{"compound": "NaLa2C3O9F", "space_group": "P-6m2, #187", "method": "DFT-r2SCAN", "lattice constant a [Å]": 5.099, "lattice constant c [Å]": 8.657, "density [g/cm³]": 4.258, "mean distance to the nearest neighbour [Å]": 1.558}
{"compound": "L12 FePt3", "method": "DFT-r2SCAN", "remark": "not the ground state", "lattice constant a [Å]": 3.890, "density [g/cm³]": 18.09, "mean distance to the nearest neighbour [Å]": 2.750, "shortest distance from Pt to its first shell of neighbours [Å]": 2.750, "longest distance from Pt to its first shell of neighbours [Å]": 2.750, "experiment": "a = 3.871 Å (L1_2), density = 18.41 g/cm³ (isoferroplatinum, calculated from X-ray cell)"}
{"compound": "RuIrPbO6", "space_group": "P312, #149", "system": "at 8 GPa", "method": "DFT-r2SCAN", "lattice constant a [Å]": 5.244, "lattice constant c [Å]": 4.668, "density [g/cm³]": 8.910, "mean distance to the nearest neighbour [Å]": 1.984, "mean distance from the Ir site to its 6 nearest neighbours [Å]": 1.947}
{"compound": "Rh3Zn2Sb", "space_group": "P-3m1", "system": "+1% uniaxial strain along [11-20]", "method": "DFT-r2SCAN", "lattice constant a [Å]": 4.338, "lattice constant c [Å]": 5.318, "density [g/cm³]": 10.68, "mean distance to the nearest neighbour [Å]": 2.587, "shortest distance from Sb to its first shell of neighbours [Å]": 2.641, "longest distance from Sb to its first shell of neighbours [Å]": 2.659}
{"compound": "MgBe2N2", "space_group": "P-3m1, #164", "method": "DFT-r2SCAN", "lattice constant a [Å]": 2.940, "lattice constant c [Å]": 5.059, "density [g/cm³]": 3.084, "mean distance to the nearest neighbour [Å]": 1.851, "experiment": "a = 2.955, c = 5.088 Å (diffraction)"}
{"compound": "BeGePAs", "space_group": "Cc, #9", "method": "DFT-HSE06", "lattice constant a [Å]": 7.474, "lattice constant b [Å]": 7.474, "lattice constant c [Å]": 6.481, "density [g/cm³]": 4.208, "mean distance to the nearest neighbour [Å]": 2.230, "β of the conventional cell [°]": 125.2}
{"compound": "Ti3GaN2", "space_group": "P63/mmc, #194", "method": "DFT-r2SCAN", "lattice constant a [Å]": 2.998, "lattice constant c [Å]": 18.12, "density [g/cm³]": 5.684, "mean distance to the nearest neighbour [Å]": 2.193}
{"compound": "NbMoCN", "space_group": "P-6m2, #187", "method": "DFT-r2SCAN", "lattice constant a [Å]": 2.938, "lattice constant c [Å]": 11.48, "density [g/cm³]": 8.316, "mean distance to the nearest neighbour [Å]": 2.212}
{"compound": "ScInSe2", "space_group": "P63/mmc, #194", "system": "-1% biaxial strain in the (0001) plane", "method": "DFT-HSE06", "lattice constant a [Å]": 3.866, "lattice constant c [Å]": 15.53, "density [g/cm³]": 5.250, "mean distance to the nearest neighbour [Å]": 2.842, "shortest distance from Sc to its first shell of neighbours [Å]": 2.710, "longest distance from Sc to its first shell of neighbours [Å]": 2.710}
{"compound": "In4NPAs2", "space_group": "R3m, #160", "system": "+2% uniaxial strain along [1-100]", "method": "DFT-r2SCAN", "lattice constant a [Å]": 4.142, "lattice constant c [Å]": 40.24, "density [g/cm³]": 5.530, "mean distance to the nearest neighbour [Å]": 2.441, "shortest distance from P to its first shell of neighbours [Å]": 2.528, "longest distance from P to its first shell of neighbours [Å]": 2.562}
{"compound": "Ir2ZnAl", "space_group": "Fm-3m, #225", "method": "DFT-r2SCAN", "lattice constant a [Å]": 5.991, "density [g/cm³]": 14.72, "mean distance to the nearest neighbour [Å]": 2.594}
{"compound": "Ca2MgN2", "space_group": "C2/m, #12", "system": "+0.5% biaxial strain in the (001) plane", "method": "DFT-HSE06", "lattice constant a [Å]": 11.54, "lattice constant b [Å]": 4.839, "lattice constant c [Å]": 7.386, "density [g/cm³]": 2.497, "mean distance to the nearest neighbour [Å]": 2.166, "shortest distance from Ca to its first shell of neighbours [Å]": 2.331}
{"compound": "InS (indium(II) sulfide)", "space_group": "Pnnm, #58", "system": "-0.5% biaxial strain in the (100) plane", "method": "DFT-r2SCAN", "lattice constant a [Å]": 4.756, "lattice constant b [Å]": 10.60, "lattice constant c [Å]": 3.943, "density [g/cm³]": 4.905, "mean distance to the nearest neighbour [Å]": 2.523, "shortest distance from S to its first shell of neighbours [Å]": 2.523, "experiment": "InS (orthorhombic, Pnnm): a = 4.451, b = 10.65, c = 3.946 Å (single crystal, 275 K, single-crystal X-ray diffraction, on the paper's own axes); unstrained InS (Pnnm): density = 5.18 g/cm³"}
{"compound": "RbAlBiH", "space_group": "P3m1", "method": "DFT-r2SCAN", "lattice constant a [Å]": 4.530, "lattice constant c [Å]": 6.350, "density [g/cm³]": 4.745, "mean distance to the nearest neighbour [Å]": 2.217, "mean distance from Al to its nearest neighbour [Å]": 1.650}
{"compound": "In2Al2AsSb3", "space_group": "R3m", "method": "DFT-r2SCAN", "lattice constant a [Å]": 4.422, "lattice constant c [Å]": 43.26, "density [g/cm³]": 4.922, "mean distance to the nearest neighbour [Å]": 2.636}
{"compound": "PtNi3O6", "space_group": "R3, #146", "system": "+1% biaxial strain in the (0001) plane", "method": "DFT-r2SCAN", "lattice constant a [Å]": 5.041, "lattice constant c [Å]": 13.34, "density [g/cm³]": 7.925, "mean distance to the nearest neighbour [Å]": 1.935, "shortest distance from O to its first shell of neighbours [Å]": 1.914, "longest distance from O to its first shell of neighbours [Å]": 2.162}